Calculated properties

## AlGaN2 [No. 166], +0.8% uniaxial strain along [0001]
r2SCAN meta-GGA results
computed bandgap: 2.89 eV

## zinc-blende CdSe [No. 216]
DFT-LDA results
computed bandgap: 0.40 eV
measured: band gap = 1.7 eV (sphalerite, 300 K, direct)

## Al2InPAs2 [No. 119]
DFT (PBEsol) results
computed bandgap: 1.17 eV

## Al2GaP2As [No. 119]
HSE06 hybrid DFT results
computed bandgap: 2.23 eV

## ZnS [No. 194]
HSE06 hybrid DFT results
computed bandgap: 1.48 eV
measured: ZnS (phase not stated): band gap = 3.6 eV (300 K)

## AlIn2N3 [No. 164]
HSE06 hybrid DFT results
computed bandgap: 2.27 eV

## AlB2-type TaB2 [P6/mmm], +5.4% shear strain between [1-100] and [0001]
PBEsol+SOC results
computed bandgap: 0.00 eV
measured: unstrained TaB2 (P6/mmm): band gap = 0 eV (metallic, no gap)

## ceria (CeO2) [No. 225], +0.75% biaxial strain in the (001) plane
HSEsol results
computed bandgap: 3.44 eV
measured: unstrained CeO2 (fluorite, Fm-3m): band gap = 3.23 eV (diffuse reflectance)

## B2PSb [No. 160], +1% biaxial strain in the (0001) plane
HSE06@PBE results
computed bandgap: 1.03 eV

## ZnSr2N2 [No. 139]
PBE0@PBE results
computed bandgap: 2.42 eV

## Zn2BaSi2 [No. 139]
r2SCAN meta-GGA results
computed bandgap: 0.00 eV

## SnKSb [No. 186], on the lattice of KSnAs
HSE06@PBE results
computed bandgap: 1.03 eV
measured: unstrained SnKSb (P63mc): band gap = 0.54 eV (powder, diffuse reflectance)

## PdTe2 [No. 164], at 0.5 GPa
DFT (PBE) results
computed bandgap: 0.00 eV
measured: PdTe2 (P-3m1) at ambient pressure: band gap = 0 eV (a metal, no gap)

## ZnCdS2 [No. 115]
HSE06@PBE results
computed bandgap: 2.52 eV

## SnAg2Au [No. 164]
PBEsol+D3(BJ) results
computed bandgap: 0.00 eV

## rock-salt BaSe [Fm-3m]
DFT (PBEsol) results
computed bandgap: 1.82 eV
measured: band gap = 3.42 eV (NaCl type, single crystal, 2 K, indirect, X conduction band to Γ valence band)

## rosiaite-type PbSb2O6, at 12 GPa
HSE06 hybrid DFT results
computed bandgap: 2.88 eV
measured: PbSb2O6 (P-31m): optical gap = 3.54 eV (taking the edge as indirect, at an unstated temperature, by diffuse reflectance, on a powder)

## wurtzite CdS [P63mc], +1.5% biaxial strain in the (0001) plane, other dimensions held
PBE0@PBE results
computed bandgap: 2.76 eV
measured: unstrained CdS (hexagonal, P63mc): band gap = 2.42 eV

## Hf2N2S [No. 164]
HSE06@PBE results
computed bandgap: 1.86 eV

## AlBP2 [No. 160], +2% uniaxial strain along [11-20]
WC results
computed bandgap: 0.29 eV

## TaWN2 [No. 156]
DFT (PBEsol) results
computed bandgap: 0.00 eV

## YAs [No. 225], on the lattice of ScAs
DFT (PBEsol) results
computed bandgap: 0.00 eV

## TlInS2-II [R-3m]
HSE06@PBE results
computed bandgap: 1.03 eV
measured: TlInS2 (C2/c): band gap = 2.2 eV (indirect)

## NbFeSb [F-43m]
DFT (PBEsol) results
computed bandgap: 0.53 eV
measured: band gap = 0.51 eV (at an unstated temperature, from high-temperature transport measurements)